compound	symmetry	case	experimental value	method	remark	result
CSi₂N₄	P2₁/m, no. 11	-	-	r2SCAN+D3(BJ)	-	theoretical energy gap 2.43 eV
ordered W₀.₇₅Mo₀.₂₅S₂	P6̄m2, no. 187	+1.5% [11̄00]/[0001] shear strain	-	PBE+D3(BJ)	doubtful	conduction-band effective mass 0.57 m0
CuGe₂Sn₃O₆	P4mm, no. 99	-	-	GGA-PBE	-	largest on-site spin moment 0.081 μB
lithium hexafluoromanganate(IV)	P3̄m1, no. 164	biaxially strained by -1% in the (0001) plane	-	GGA-PBEsol	-	largest on-site spin moment 2.717 μB; elastic strain energy 1.204 meV/atom; average of the two in-plane principal stresses (tension taken as positive) -1.169 GPa
FeNbS₄	Cmmm, no. 65	-	-	GGA-PBEsol	-	theoretical energy gap 0.00 eV
Li₂TaNbS₆	R3, no. 146	biaxially strained by +2% in the (0001) plane	-	GGA-PBE	-	volume 20.0 Å³ per atom
Co₂PtGe	Fm3̄m, no. 225	-	-	GGA-PBEsol	-	density of states within about 0.2 eV of the Fermi energy 1.223 states/eV per atom; average Fermi velocity 2.458 10⁵ m/s; electron spin polarization in an energy window around EF -60.03 %; largest on-site spin moment 1.207 μB
hcp Co	P63/mmc	+1.2% biaxial strain in the (0001) plane	-	MEAM (force field)	without LO-TO splitting	highest phonon wavenumber at q = 0 (without LO–TO splitting) 269 1/cm
antiperovskite Cr₃GaN	-	-	-	DFT-LDA	-	volume 10.5 Å³ per atom
zinc-blende indium bismuthide	-	biaxially strained by -1.6% in the (110) plane	-	GGA-PBE	doubtful	density of states within about 0.2 eV of the Fermi energy 0.114 states/eV per atom
TiSi₄C₅	I4̄m2, no. 119	-	-	PBE0	-	theoretical minimum direct band gap 2.570 eV
indium antimonate	P4̄m2, no. 115	at 2 gigapascals	-	GGA-PBEsol	-	theoretical energy gap 0.00 eV
hexagonal WSi2	P6222	-	WSi2 (I4/mmm): highest zone-centre phonon = 450 cm⁻¹ (film, Raman scattering)	r²SCAN	without LO-TO splitting	highest phonon wavenumber at q = 0 (without LO–TO splitting) 421 1/cm
YScGaN₃	P3m1, no. 156	-	-	GGA-PBE	-	modulus of rigidity (Hill average) 63.76 GPa; VRH-averaged elastic modulus E 170.9 GPa; elastic stiffness c11 321.2 GPa; elastic stiffness c12 130.1 GPa; elastic stiffness c13 86.81 GPa
YLuTa₂O₈	P2, no. 3	-	-	MACE-MPA-0+D3(BJ) (machine-learned potential)	without LO-TO splitting	highest phonon wavenumber at q = 0 (without LO–TO splitting) 792 1/cm
Au₂GaSb	Pmn2₁, no. 31	in the Pt₂GaSb lattice	-	GGA-PBEsol	-	theoretical energy gap 0.00 eV
Mg3H4Se5	P-3m1	-	-	HSE	-	theoretical minimum direct band gap 3.536 eV
YTl₂GaSe₄	P2/m, no. 10	-	-	PET-OMat-S (machine-learned potential)	-	volume 27.9 Å³ per atom
Li₂BiNbO₆	R3, no. 146	biaxially strained by -1.5% in the (0001) plane	-	PBE0@PBE	-	theoretical energy gap 3.85 eV
K₄PbI₆	Pbam, no. 55	-	-	HSE06@PBE	-	theoretical minimum direct band gap 3.878 eV
LaYH₆O₆	P6̄, no. 174	biaxially strained by +2.4% in the (0001) plane	-	GGA-PBEsol	-	volume 9.5 Å³ per atom
Cd₃PBi	Cmme, no. 67	-	-	PET-OMat-S (machine-learned potential)	-	lowest optical phonon frequency at Γ (imaginary shown as negative) -70.01 1/cm
GaAl3As4	Amm2	+1.5% uniaxial strain along [100]	unstrained Ga0.25Al0.75As (alloy, F-43m): band gap = 2.0 eV (300 K, indirect, Schottky barrier photoresponse)	HSE06@PBE	-	theoretical energy gap 1.76 eV
beta-silicon nitride	-	[0001] axis strained uniaxially by -0.8%	-	GFN1-xTB (tight binding)	-	hole effective mass mh* harmonically averaged over directions 1.721 m0; elastic strain energy 0.746 meV/atom; longitudinal stress in uniaxial tension (+) or compression (−) -2.647 GPa
ordered GaSb₀.₇₅As₀.₂₅	Cm, no. 8	biaxially strained by -1% in the (001) plane	-	MACE-MPA-0 (machine-learned potential)	-	volume 27.9 Å³ per atom
Ta3Nb2C5	C2/m	+1.2% biaxial strain in the (001) plane	-	GGA-PBE	-	volume 11.4 Å³ per atom
dizirconium silicide	R3̄m, no. 166	-	Zr2Si (Al2Cu type, I4/mcm): density = 6.04 g/cm³	GGA-PBE	-	density ρ 5.360 g cm⁻³; mean distance to the closest neighbouring atom 2.629 Å; length of lattice vector a 3.779 Å; length of lattice vector c 15.82 Å; mean distance between the zirconium site and the 3 closest atoms 2.629 Å
AlBNAs	P3m1	-	-	rev-vdW-DF2	doubtful	density of states within about 0.2 eV of the Fermi energy 0.172 states/eV per atom
Ce₂ZrO₆	P3̄m1, no. 164	+1.6% (0001) biaxial strain, out-of-plane dimension fixed	-	CHGNet 0.3.0+D3(BJ) (machine-learned potential)	-	elastic strain energy 8.767 meV/atom; average of the two in-plane principal stresses (tension taken as positive) 6.702 GPa
BiGeSbTe₄	I4̄m2, no. 119	-	-	PET-OMat-S (machine-learned potential)	-	lowest optical phonon frequency at Γ (imaginary shown as negative) -89.11 1/cm
tetragonal perovskite lead titanate	-	-	volume = 12.63 Å³/atom (diffraction)	revPBE	-	volume 14.7 Å³ per atom
Fe3Co7	Amm2	-	-	SevenNet-0 (machine-learned potential)	-	volume 11.0 Å³ per atom